formula & space group & system & method & remark & result & experiment \\
\hline
Re1 S3 Se1 Ta1 & P3m1 & - & PBE+D3(BJ) & - & magnetic moment 0.0 μB/atom & - \\
Pt1 S3 Se1 Sn1 & P3m1 & +1.6% biaxial strain in the (0001) plane & optB88-vdW & - & energy relative to the unstrained cell 5.799 meV/atom; mean in-plane stress, positive in tension 2.553 GPa & - \\
Ga1 In3 Se2 Te2 & P3m1 & +2.4% biaxial strain in the (0001) plane & HSE06@PBE & doubtful: a single step from semilocal orbitals may not be sound here & calculated smallest direct gap 0.383 eV & - \\
Pb10 S9 Se1 & C2/m & - & PET-OMAD-S (machine-learned potential) & - & bulk modulus 53 GPa & - \\
Ag3 Br1 S1 & R3 & - & PET-MAD-S 1.6 (machine-learned potential) & - & bulk modulus 38 GPa & - \\
Be & P63/mmc & - & DFT (PBE) & - & density of states within about 0.2 eV of the Fermi level 0.067 states/eV per atom; shear modulus (Hill average) 166.9 GPa; Young's modulus (Hill average) 358.7 GPa; elastic constant C11 340.7 GPa; elastic constant C12 43.36 GPa; elastic constant C13 23.64 GPa & shear modulus = 138 GPa (polycrystal, commercial sheet), Young's modulus = 303 GPa (hcp), C11 = 292 GPa (single crystal), C12 = 27.4 GPa (hexagonal, single crystal, 225 K), C13 = 14 GPa (single crystal, 298 K, adiabatic) \\
Hf2 O8 Ti1 Zr1 & Cmmm & - & MACE-MPA-0 (machine-learned potential) & - & volume 12 Å³/atom & - \\
cubic NaNbO$_{3}$ & - & - & MACE-MPA-0 (machine-learned potential) & - & bulk modulus 175 GPa & NaNbO3 (Pbcm): bulk modulus = 157.5 GPa (298 K) \\
Ga6 In2 S3 Se5 & P3m1 & -0.8% uniaxial strain along [11-20] & PBE+D3(BJ) & - & hole mass (harmonic mean over directions) 0.277 m_e; energy relative to the unstrained cell 0.432 meV/atom; uniaxial stress, positive in tension -0.660 GPa & - \\
h-TiAl$_{2}$ & - & +0.75% biaxial strain in the (001) plane & PET-OMat-S (machine-learned potential) & - & volume 16 Å³/atom & unstrained TiAl2 (Cmmm): volume = 16.09 Å³/atom (diffraction) \\
K1 S2 V1 & R3m & - & SevenNet-0 (machine-learned potential) & - & formation energy -1.0 eV/atom & - \\
PdTeSe & P3m1 & +2% biaxial strain in the (11-20) plane & PBE+D3(BJ) & - & calculated band gap 0.0 eV & - \\
As1 B1 & P6$_{3}$/mmc & - & DFT-LDA & doubtful & shear modulus (Hill average) 42.91 GPa; Young's modulus (Hill average) 104.9 GPa; elastic constant C11 360.7 GPa; elastic constant C12 99.13 GPa; elastic constant C13 0.03 GPa; elastic constant C33 23.53 GPa & As1 B1 (cubic, F-43m): shear modulus = 128 GPa, Young's modulus = 388 GPa (single crystal) \\
O4 Si1 Sn1 & Pmn2$_{1}$ & -1% biaxial strain in the (001) plane & PBE+D3 & - & hole mass (harmonic mean over directions) 1.569 m_e & - \\
La2 Lu1 O6 Y1 & Pm & -3.6% uniaxial strain along [010] & DFT (PBE) & - & longest distance from Y to its first shell of neighbours 2.867 Å; mean transverse strain 1.752 % & - \\
CsTlHfF6 & P3m1 & - & PET-MAD-S 1.6 (machine-learned potential) & - & elastic constant C44 12.64 GPa & - \\
Bi1 Sb1 Sn1 Te4 & - & two-dimensional crystal, -1.5% biaxial strain in its plane & DFT (PBEsol) & - & electron affinity 4.1 eV & - \\
cubic perovskite PbSnO$_{3}$ & Pm-3m & - & GW (G₀W₀@LDA) & - & calculated smallest direct gap 4.151 eV & PbSnO3 (Fd-3m): band gap = 2.8 eV (powder, UV-vis diffuse reflectance) \\
S2 Sn1 & I-42d & - & r2SCAN meta-GGA & - & lowest optical phonon at the zone centre (negative if imaginary) 75.55 cm⁻¹ & - \\
In2 O4 Pb1 & Ama2 & +0.75% shear strain between [001] and [010] & r2SCAN meta-GGA & - & energy relative to the unstrained cell 0.043 meV/atom; shear stress 0.082 GPa & - \\
As1 I1 Ru1 & P-6m2 & on the lattice of MoAsI & rev-vdW-DF2 & - & mean distance to the nearest neighbour 2.629 Å; mean distance from the Ru site to its 6 nearest neighbours 2.629 Å & - \\
NbSSe & - & sheet, +2% biaxial strain in its plane & DFT (PBE) & - & lowest optical phonon at the zone centre (negative if imaginary) 143.3 cm⁻¹ & - \\
B1 Ga1 N3 Sb1 & P3m1 & - & DFT (PBE) & - & volume 11 Å³/atom & - \\
C6 Ge1 Si5 & P3m1 & - & DFT (PBEsol) & - & bulk modulus 216 GPa & - \\